Calculated properties

K3Zn2F7 (I4/mmm) by HSE06 => computed band gap E$_{g}$ 6.56 eV
AgCl2 (C2/m) by r2SCAN+rVV10 => maximum local magnetic moment 0.35 μ_B, magnetisation μ$_{0M}$ 0.00 T, FM stabilisation energy against the most favourable competing order -25.5 meV per magnetic atom
cubic PdIn (Pm-3m) by derived from r2SCAN, and from the RPA on the lowest face (on RPBE's orbitals, with r2SCAN's relaxation) => shear modulus × atomic spacing / surface energy (RPA) 7.67
Ag2CuPTe4 (I-4), (211) surface by r2SCAN+rVV10 => γ$_{surf}$ 0.42 J/m²
Ca3TlN (Pm-3m) by r2SCANh => computed band gap E$_{g}$ 0.00 eV
tau-boride Co$_{21}$Al$_{2}$B$_{6}$, Cu as a dilute alloying solute by r2SCAN => copper heat of solution 0.12 eV, Cu solution enthalpy at saturation 0.12 eV, ΔV$_{rel}$(Cu) -0.2 Å³, heat of solution at saturation minus that from the element 0.00 eV
triclinic ZnIn$_{3}$AsSe$_{4}$ (P1) by r2SCAN+rVV10 => atomic volume 27.3 Å3/atom
Pb15Zr16NbO48 (P1) by r2SCAN (remark: the magnetic order is undecided) => magnetization M 0.04 μB/atom
tetragonal Hg$_{2}$Au$_{3}$In$_{3}$Te$_{8}$ (P-4) by r2SCAN+rVV10 => magnetization M 0.00 μB/atom
orthorhombic Sr$_{2}$SnSe$_{3}$F$_{2}$ (Pnma), (011) slab by the study of adsorption in HSE06 (starting from r2SCAN's structures) => adsorption energy E$_{ads}$ of CO calculated with the HSE06 hybrid functional -0.23 eV
cadmium gallate spinel by HSE06 => formation enthalpy -1.72 eV per atom [lab value: formation enthalpy = -1356 kJ/mol (298 K, Kubaschewski's thermochemical tables)]
monoclinic Pb$_{2}$Ti$_{3}$O$_{8}$ (C2/m) by HSE06+D3 => formation enthalpy -2.55 eV per atom